DFT results

With PET-OMAD-S (machine-learned potential), we obtain for NbLaBa2O6 (space group C2/m) (biaxially strained by -2.4% in the (001) plane) a ΔE vs. the undeformed cell of 7.554 meV/atom and a mean in-plane stress σ∥ (positive = tensile) of -3.356 GPa.
With PBE, we obtain for PbSi5C6 (space group P31m) a ΔHf of 0.1 eV/atom.
With PBEsol, we obtain for RuNiGe2 (space group P21/m) (+2.4% biaxial strain in the (001) plane) a density of states N(E) averaged over approximately EF ± 0.2 eV of 0.420 states/eV per atom, a ΔE vs. the undeformed cell of 11.61 meV/atom and a mean in-plane stress σ∥ (positive = tensile) of 5.665 GPa.
With SCAN, we obtain for CrTaC2 (space group R-3m) a N(EF) of 0.346 states/eV per atom, a mean carrier speed at the Fermi energy of 5.242 10⁵ m/s, a spin polarization near the Fermi level of 31.13 % and a largest on-site spin moment of 2.346 Bohr magnetons.
Calculations on Ni2Pd2GeSi (space group P-6) with SevenNet-l3i5 (machine-learned potential) yield a ΔHf of -0.6 eV/atom.
With PBE, we obtain for Ga3Sr (space group Pm-3m) a ΔHf of -0.2 eV/atom.
With PBEsol, we obtain for CrVO4-type VPO4 (space group Cmcm) (remark: not the ground state) a largest on-site spin moment of 1.869 Bohr magnetons. Measurements on it find an ordered moment of 0.8 μB (for V, 2 K, neutron powder diffraction).
Calculations on Nb3TaN4 (space group P-6m2) with PET-OMAD-S (machine-learned potential) yield a volume per atom of 11 Å^3/atom.
Calculations on Ca3MnSi2O8 (space group C2/c) with r²SCAN yield a largest on-site spin moment of 4.560 Bohr magnetons.
Calculations on In3PSb2 (space group I4/mmm) ([001] axis strained uniaxially by -0.8%) with PET-OMAD-S (machine-learned potential) yield a ΔE vs. the undeformed cell of 0.463 meV/atom and a uniaxial normal stress (compression negative) of -0.772 GPa.
Calculations on HfO2 (space group P42/nmc) with SCAN (remark: doubtful: it includes the strain energy of another functional's geometry) yield a ΔHf of -3.9 eV/atom. In the lab, HfO2 (phase not stated) shows a formation enthalpy of -271 kcal/mol (298 K).
Calculations on B3P2As (space group I-4m2) ([100] axis strained uniaxially by +1%) with GW (G0W0@PBE) yield a calculated smallest direct gap of 1.745 eV.
With PBE0, we obtain for TiZnLi2H8 (space group P-1) ([001] axis strained uniaxially by -3%) a calculated band gap of 3.0 eV.
Calculations on Ru4Mn2NbTa (space group R-3m) (biaxially strained by -3% in the (0001) plane) with MACE-MPA-0 (machine-learned potential) yield a volume per atom of 14 Å^3/atom.
With PBEsol, we obtain for NiPdSi2 (space group Pmn21) ([010] axis strained uniaxially by -2.4%) a distance from silicon to the furthest atom in its first coordination sphere of 2.683 Å and a mean transverse normal strain of 0.811 %.
With PBEsol, we obtain for AlLiO2 (space group P41212) (biaxially strained by +1.6% in the (001) plane, cell otherwise fixed) (remark: without LO-TO splitting) a highest-frequency Γ mode without LO–TO splitting of 812 cm-1.